DFT results

Within PET-MAD-S 1.6 (machine-learned potential), WSiGe (Cmmm) (1 + 1 superlattice) is found to have a shear modulus (Hill average) of 152.9 GPa, a Young's modulus (Hill average) of 361.9 GPa, a Poisson's ratio (Hill average) of 0.184, a longitudinal speed of sound in a polycrystal of 5.963 km/s, a transverse speed of sound in a polycrystal of 3.713 km/s and an elastic Debye temperature of 503.1 K. Within GFN1-xTB (tight binding), ordered W₀.₅Mo₀.₅Se₂ (#187) is found to have a shear modulus (Hill average) of 29.73 GPa, a Young's modulus (Hill average) of 74.28 GPa, an elastic constant C11 of 152.9 GPa, an elastic constant C12 of 25.51 GPa, an elastic constant C13 of 9.90 GPa and an elastic constant C33 of 76.71 GPa. Within PET-OMat-S (machine-learned potential), Cu₂PdSn (#31) is found to have a shear modulus (Hill average) of 37.74 GPa, a Young's modulus (Hill average) of 102.7 GPa, a highest zone-centre vibration of the computed cell of 201.7 cm⁻¹, a Poisson's ratio (Hill average) of 0.360, a longitudinal speed of sound in a polycrystal of 4.225 km/s and a transverse speed of sound in a polycrystal of 1.974 km/s. Within MEAM (force field), MnFeCoNi₂ (#6) (SL with (m, n) = (1, 1)) is found to have a shear modulus (Hill average) of 68.00 GPa, a Young's modulus (Hill average) of 181.1 GPa, a Poisson's ratio (Hill average) of 0.332, a longitudinal speed of sound in a polycrystal of 5.694 km/s, a transverse speed of sound in a polycrystal of 2.857 km/s and an elastic Debye temperature of 423.3 K. Within SevenNet-0 (machine-learned potential), C11b WSi₂ is found to have a shear modulus (Hill average) of 64.67 GPa, a Young's modulus (Hill average) of 176.5 GPa, an elastic constant C11 of 265.4 GPa, an elastic constant C12 of 163.1 GPa, an elastic constant C13 of 180.2 GPa and an elastic constant C33 of 440.4 GPa. Measurements on it find a shear modulus of 204 GPa, a Young's modulus of 468 GPa, a C11 of 442.8 GPa, a C12 of 121.7 GPa, a C13 of 81 GPa and a C33 of 552.3 GPa. ordered Cd₀.₅Hg₀.₅S₀.₅Se₀.₅ (#17) (SL with (m, n) = (1, 1)) was studied in Stillinger-Weber (force field), where its shear modulus (Hill average) equals 28.10 GPa, its Young's modulus (Hill average) equals 72.62 GPa, its Poisson's ratio (Hill average) equals 0.292, its longitudinal speed of sound in a polycrystal equals 3.789 km/s, its transverse speed of sound in a polycrystal equals 2.053 km/s and its elastic Debye temperature equals 229.0 K. Within PET-OMat-S (machine-learned potential), InGaAlAs2Sb (Pmn21) (2 + 2 superlattice) is found to have a shear modulus (Hill average) of 29.23 GPa and a Young's modulus (Hill average) of 73.71 GPa. Within MACE-MPA-0 (machine-learned potential), Y2TaNbO8 (P1) (1 + 1 superlattice) is found to have a shear modulus (Hill average) of 70.83 GPa, a Young's modulus (Hill average) of 182.8 GPa and a highest zone-centre vibration of the computed cell of 742.7 cm⁻¹. BaSrZrSnO₆ (#123) (SL with (m, n) = (2, 2)) was studied in MACE-MPA-0+D3(BJ) (machine-learned potential), where its shear modulus (Hill average) equals 87.18 GPa, its Young's modulus (Hill average) equals 218.6 GPa, its elastic constant C11 equals 290.4 GPa, its elastic constant C12 equals 78.04 GPa, its elastic constant C13 equals 76.04 GPa and its elastic constant C33 equals 291.7 GPa. Within PET-MAD-S 1.6 (machine-learned potential), Hf₃ZrSiCN₂ (#1) (SL with (m, n) = (2, 2)) is found to have a shear modulus (Hill average) of 100.4 GPa, a Young's modulus (Hill average) of 249.6 GPa, a Poisson's ratio (Hill average) of 0.243, a longitudinal speed of sound in a polycrystal of 5.386 km/s, a transverse speed of sound in a polycrystal of 3.137 km/s and an elastic Debye temperature of 428.4 K. MnCrRhCo (#123) (SL with (m, n) = (2, 2)) was studied in PET-OMat-S (machine-learned potential), where its shear modulus (Hill average) equals 80.33 GPa and its Young's modulus (Hill average) equals 212.2 GPa. ordered Al₀.₅Ga₀.₅P (#115) (SL with (m, n) = (3, 3)) was studied in GFN1-xTB (tight binding), where its shear modulus (Hill average) equals 37.72 GPa, its Young's modulus (Hill average) equals 95.80 GPa, its Poisson's ratio (Hill average) equals 0.270, its Vickers hardness (empirical estimate) equals 5.696 GPa, its longitudinal speed of sound in a polycrystal equals 6.314 km/s and its transverse speed of sound in a polycrystal equals 3.545 km/s.